DFT results

HSE run on Sc3Cu4Si2(10-10) slab in P-62m, 21.9 Å thick layer finished: computed band gap Eg = 0.00 eV
PBEsol+DMFT run on YFeAl4 in Pmma finished: computed band gap Eg = 0.00 eV
HSE12s run on GdAlO3 perovskite(100) slab in Pnma, 10.6 Å thick layer finished: computed band gap Eg = 5.06 eV [measured: bulk GdAlO3 (Pnma): optical gap = 7.08 eV (host exciton energy)]
HSEsol run on V3Te in Pm-3n finished: computed band gap Eg = 0.00 eV
LDA run on FrCuO(100) slab in Cmcm, 15.2 Å thick layer finished: computed band gap Eg = 0.59 eV
HISS run on MnFeAl2(100) slab in I-4m2, 5.4 Å thick layer finished: computed band gap Eg = 0.00 eV
optB88-vdW run on SrBiAs(001) slab in Cmcm, 4.3 Å thick layer finished: computed band gap Eg = 0.00 eV
r²SCAN run on Ta2CoAl3 in P63/mmc, (10-10) surface, 4.4 Å film finished: computed band gap Eg = 0.00 eV
PBEsol+DMFT run on Co2Pt3Ni4 in C2/m finished: computed band gap Eg = 0.00 eV
HSE run on Pd3Au3InSb in Pm finished: computed band gap Eg = 0.00 eV
r²SCAN run on Zr3NiCu2Al3(10-10) slab in P-62m, 11.2 Å thick layer finished: computed band gap Eg = 0.00 eV
HSE12s run on Na2Li2SrP2(11-20) slab in R-3m, 11.1 Å thick layer finished: computed band gap Eg = 1.49 eV
HSE run on NaLi2Ca6N3Se3 in C2/m finished: computed band gap Eg = 1.80 eV
SCAN run on SrMg5O6 in C2/m finished: computed band gap Eg = 4.75 eV
HISS run on Tl2ZnF4 in I4/mmm, (100) surface, 4.1 Å film finished: computed band gap Eg = 6.02 eV
EV93 run on Sc2SbS in Pnma, (001) surface, 13.1 Å film finished: computed band gap Eg = 0.00 eV